## ScSnTe [P4/nmm, #129], pressurized to 1 GPa
DFT (LDA) results
remark: without LO-TO splitting
maximum zone-center phonon frequency (no LO-TO splitting): 209 cm⁻¹

## Mg₂Zn₄TeSSe₄ [C2/m, #12]
r2SCAN+rVV10 results
atomic volume: 19.6 Å³ per atom

## Nb₂IrPt₅ [I4/mmm, #139], under uniaxial strain of -2% in the [100] direction
DFT (r2SCAN) results
remark: without LO-TO splitting
maximum zone-center phonon frequency (no LO-TO splitting): 184 cm⁻¹

## ZrAgGa₂ [P4/mmm, #123], pressurized to 3 GPa
hybrid DFT (HSE06) results
frequency of the lowest Γ-point optical mode (negative values denote imaginary frequencies): 98.45 cm⁻¹

## In₂TiF₆ [C2/m, #12]
DFT (r2SCAN) results
remark: doubtful: it relaxed to a cell whose proportions differ from the given one's by over 8%
bulk modulus B: 12 GPa

## wurtzite magnesium telluride, biaxially strained by -0.75% in the (0001) plane
HSE12s results
atomic volume: 33.2 Å³ per atom
lab value: unstrained MgTe (P63mc): volume = 33.00 Å³/atom (diffraction)

## TaIrRhNi [Pmmm, #47]
HSEsol results
DOS near E_F (about ±0.2 eV): 0.561 states/eV per atom
⟨v_F⟩: 3.795 10⁵ m/s

## NbNi₆Cd [P4/mmm, #123]
DFT-PBEsol results
atomic volume: 12.1 Å³ per atom

## ordered Mg₀.₂Cd₀.₈Se [I4̄, #82]
PET-OMAD-S+D3(BJ) (machine-learned potential) results
Hill shear modulus: 12.83 GPa
Young's modulus E in the Hill approximation: 35.71 GPa
elastic stiffness coefficient c11: 68.59 GPa
elastic stiffness coefficient c12: 45.89 GPa
elastic stiffness coefficient c13: 50.28 GPa
elastic stiffness coefficient c33: 63.67 GPa

## RhSn₂ [I4/mcm, #140], biaxially strained by +2% in the (001) plane
vdW-DF-cx results
DOS near E_F (about ±0.2 eV): 0.407 states/eV per atom
average in-plane stress (σ_xx + σ_yy)/2 (tensile > 0): 4.423 GPa

## Sc₄S₃O₃ [C2, #5], fixed Ti₄S₃O₃ cell
DFT (LDA) results
calculated band gap: 1.11 eV

## CN [Pnnm, #58], under uniaxial strain of -0.5% in the [010] direction
B3LYP results
calculated minimum direct band gap: 6.543 eV
strain energy per atom: 0.237 meV per atom
uniaxial tensile stress (negative in compression): -2.458 GPa